## AlC3Nb4 MAX phase
rev-vdW-DF2 results
volume per atom: 12.9 Å3/atom

## trigonal CaN2Zn2 in P-3m1, #164
PBE+D3 results
unit-cell parameter a: 3.435 Å
c-axis lattice parameter: 5.961 Å
experiment: a = 3.464, c = 6.01 Å (powder X-ray diffraction)